DFT results

delta-Al3Ni2 (space group P-3m1), point defect Si_{Al} (6-fold site), site fraction 1/18 by PBE -> unit-cell edge length a 4.015 angstrom, cell parameter along the c axis 4.933 angstrom, mean dopant-site bond length (CN = 6) 2.372 angstrom, ΔV/V (per-atom volumes) -0.738 %
silver (Ag), point defect Ni_{Ag}, site fraction 1/27 by PBE -> unit-cell edge length a 4.125 angstrom, mean dopant-site bond length (CN = 12) 2.871 angstrom, ΔV/V (per-atom volumes) -1.578 %
defect chalcopyrite zinc thiogallate by PBEsol -> unit-cell edge length a 5.255 angstrom, cell parameter along the c axis 10.32 angstrom [measured: a = 5.274, c = 10.44 Å (thiogallate)]
RuFeNiAl (space group F-43m), point defect Pt_{Ru}, site fraction 1/8 by PBE -> unit-cell edge length a 5.892 angstrom, mean dopant-site bond length (CN = 8) 2.573 angstrom, ΔV/V (per-atom volumes) 0.565 %
chromium sulfide bromide (CrSBr), sheet by PBEsol -> unit-cell edge length a 3.488 angstrom, unit cell dimension b 4.666 angstrom, average nearest-neighbor distance 2.401 angstrom, thickness excluding van der Waals radii 5.596 angstrom, mean interatomic distance between sulfur and its 4 nearest neighbouring atoms 2.367 angstrom
TaVO4 (space group Cmmm) by PBE -> unit-cell edge length a 6.617 angstrom, unit cell dimension b 6.742 angstrom, cell parameter along the c axis 3.036 angstrom, theoretical density 7.256 g/cc, average nearest-neighbor distance 2.003 angstrom, closest atom–atom distance 1.996 angstrom
NaInTe2 (space group I4/mcm) by PBEsol -> unit-cell edge length a 8.219 angstrom, cell parameter along the c axis 7.124 angstrom, theoretical density 5.425 g/cc, average nearest-neighbor distance 2.987 angstrom, closest atom–atom distance 2.822 angstrom [measured: a = 8.33, c = 7.27 Å]
SnSi2Ge3 (space group Cm) by PBEsol -> unit-cell edge length a 7.020 angstrom, unit cell dimension b 12.16 angstrom, cell parameter along the c axis 7.029 angstrom, interaxial angle β in the conventional cell 109.4 °
Ti4Si3Ge (space group P2/m), point defect Ta_{Ti} (site 1 of 2), dopant: Ta, 25% by PBEsol -> unit-cell edge length a 4.421 angstrom, unit cell dimension b 3.576 angstrom, cell parameter along the c axis 7.512 angstrom, mean dopant-site bond length (CN = 12) 2.789 angstrom, ΔV/V (per-atom volumes) 1.991 %
MoSi2-type FeAl2 (space group I4/mmm), point defect Zn_{Al}, site fraction 1/18 by PBEsol -> unit-cell edge length a 2.964 angstrom, cell parameter along the c axis 8.511 angstrom, mean dopant-site bond length (CN = 14) 2.716 angstrom, ΔV/V (per-atom volumes) -0.022 %
In2SeS, sheet by PBE -> unit-cell edge length a 3.988 angstrom, thickness excluding van der Waals radii 5.274 angstrom
Rb3Bi (space group P6_3/mmc) by PBE -> unit-cell edge length a 6.537 angstrom, cell parameter along the c axis 11.58 angstrom, theoretical density 3.605 g/cc, average nearest-neighbor distance 3.801 angstrom, closest atom–atom distance 3.774 angstrom [measured: a = 6.42, c = 11.46 Å (Na3As type, phase stable below 503 K); Rb3Bi (cubic): density 4.27 g/cm³ (X-ray density)]
MnBiInTe4 (space group R3m) by PBE+D3(BJ) -> unit-cell edge length a 4.196 angstrom, cell parameter along the c axis 40.16 angstrom, theoretical density 7.233 g/cc, average nearest-neighbor distance 2.910 angstrom, mean interlayer spacing ⟨d⟩ 13.39 angstrom
GeBi2Se2Te2 (space group R3m) by rev-vdW-DF2 -> unit-cell edge length a 4.230 angstrom, cell parameter along the c axis 40.48 angstrom, theoretical density 7.177 g/cc, average nearest-neighbor distance 2.948 angstrom, mean interlayer spacing ⟨d⟩ 13.49 angstrom
InGaSe2 (space group P-3m1), point defect Cd_{In}, site fraction 1/8 by PBE+D3(BJ) -> unit-cell edge length a 3.913 angstrom, cell parameter along the c axis 16.19 angstrom, mean dopant-site bond length (CN = 4) 2.618 angstrom, ΔV/V (per-atom volumes) -0.858 %
ZrPCl (space group P3m1), point defect O_{Cl}, biaxial ε_∥ = +2.4% on (0001), doping level 1/9 by PBE+D3(BJ) -> unit-cell edge length a 3.744 angstrom, cell parameter along the c axis 5.816 angstrom, mean dopant-site bond length (CN = 3) 2.119 angstrom, ΔV/V (per-atom volumes) -0.873 %
Zn3InGaO6 (space group R3m) by PBEsol -> unit-cell edge length a 3.289 angstrom, cell parameter along the c axis 41.38 angstrom
ZrTiN2 (space group C2/m), point defect Nb_{Zr}, dopant: Nb, 25% by PBE -> unit-cell edge length a 10.33 angstrom, unit cell dimension b 3.119 angstrom, cell parameter along the c axis 5.425 angstrom, mean dopant-site bond length (CN = 6) 2.226 angstrom, ΔV/V (per-atom volumes) -1.773 %
Zr2Ir (space group I4/mcm) by r2SCAN -> unit-cell edge length a 6.507 angstrom, cell parameter along the c axis 5.785 angstrom [measured: a = 6.51, c = 5.62 Å (C16)]
CoAgAl2 (space group P4/mmm), with -3% equibiaxial strain parallel to (001) in the ordered crystal's frame by PBEsol -> unit-cell edge length a 2.764 angstrom, cell parameter along the c axis 7.020 angstrom
CoNiGeSi (space group Pmn21) by PBEsol -> unit-cell edge length a 3.217 angstrom, unit cell dimension b 5.245 angstrom, cell parameter along the c axis 5.786 angstrom, theoretical density 7.427 g/cc, average nearest-neighbor distance 2.280 angstrom, closest atom–atom distance 2.237 angstrom
CdZnTe2 (space group R3m), point defect Mn_{Zn}, dopant: Mn, 14.3% by PBE -> unit-cell edge length a 4.529 angstrom, cell parameter along the c axis 22.28 angstrom, mean dopant-site bond length (CN = 4) 2.753 angstrom, ΔV/V (per-atom volumes) 0.328 %
TaPtSe4 (space group P-3m1) by rev-vdW-DF2 -> unit-cell edge length a 3.614 angstrom, cell parameter along the c axis 11.76 angstrom
SnBi2Se3 (space group Immm) by PBE -> unit-cell edge length a 4.695 angstrom, unit cell dimension b 6.115 angstrom, cell parameter along the c axis 11.86 angstrom, theoretical density 7.546 g/cc, average nearest-neighbor distance 3.057 angstrom, mean interatomic distance between selenium and its 6 nearest neighbouring atoms 3.065 angstrom
AuCdSn2, (10-10) film, ~12 Å thick, indexed on the ordered crystal's axes by PBEsol -> unit-cell edge length a 4.497 angstrom, unit cell dimension b 5.596 angstrom, average nearest-neighbor distance 2.786 angstrom, thickness excluding van der Waals radii 9.953 angstrom
rock-salt TiN (space group Fm-3m), Nb substituting for Ti, 1 in 16 by PBE -> unit-cell edge length a 4.260 angstrom, mean dopant-site bond length (CN = 6) 2.173 angstrom, ΔV/V (per-atom volumes) 0.905 %
CuC2N2S2, point defect Li_{Cu} in a sheet, site fraction 1/5 by LDA -> unit-cell edge length a 3.673 angstrom, unit cell dimension b 5.455 angstrom, thickness excluding van der Waals radii 3.571 angstrom, mean dopant-site bond length (CN = 2) 1.935 angstrom, relative change in area per atom 0.023 %
zircon-type gadolinium vanadate, point defect Ge_{V}, dopant: Ge, 16.7% by PBE -> unit-cell edge length a 7.276 angstrom, cell parameter along the c axis 6.403 angstrom, mean dopant-site bond length (CN = 4) 1.773 angstrom, ΔV/V (per-atom volumes) 0.304 %
AlBAsSb (space group R3m) by PBE -> unit-cell edge length a 3.876 angstrom, cell parameter along the c axis 19.90 angstrom, theoretical density 4.512 g/cc, average nearest-neighbor distance 2.345 angstrom, closest atom–atom distance 2.291 angstrom
Pd6GeSi2 (space group P31m), point defect Al_{Si}, site fraction 1/6 by PBEsol -> unit-cell edge length a 6.564 angstrom, cell parameter along the c axis 3.444 angstrom, mean dopant-site bond length (CN = 9) 2.617 angstrom, ΔV/V (per-atom volumes) 0.433 %
Pd7Ga3 (space group C2/m), point defect In_{Pd} (site 4 of 4), dopant: In, 7.14% by r2SCAN -> unit-cell edge length a 13.70 angstrom, unit cell dimension b 4.141 angstrom, cell parameter along the c axis 5.448 angstrom, mean dopant-site bond length (CN = 13) 2.855 angstrom, ΔV/V (per-atom volumes) 1.783 %
BaCaF4 (space group R-3m) by PBE -> unit-cell edge length a 4.202 angstrom, cell parameter along the c axis 20.27 angstrom, theoretical density 4.073 g/cc, average nearest-neighbor distance 2.450 angstrom, closest atom–atom distance 2.340 angstrom